DFT results

[r²SCAN] stannite-type SnCdCu₂Te₄: unit-cell edge length a = 6.254 angstrom, lattice parameter c = 12.38 angstrom; vs observed: a = 6.198, c = 12.256 Å (powder)
[vdW-DF2] Pd₇ZrAs₂ [I4/mmm, tetragonal], (100) facet, 4.0 Å film: theoretical VBM–CBM gap = 0.00 eV
[r²SCAN] La₃Si₂CO₉F₃ [Amm2, orthorhombic]: average distance d_avg from Si to the 3 nearest atoms = 1.627 angstrom
[r²SCAN] ZnNiBa₂ [R3m, rhombohedral]: unit-cell edge length a = 4.397 angstrom, lattice parameter c = 25.67 angstrom, calculated density = 4.622 g cm⁻³, average distance from each atom to its closest neighbor = 2.924 angstrom, separation of the closest pair of atoms = 2.539 angstrom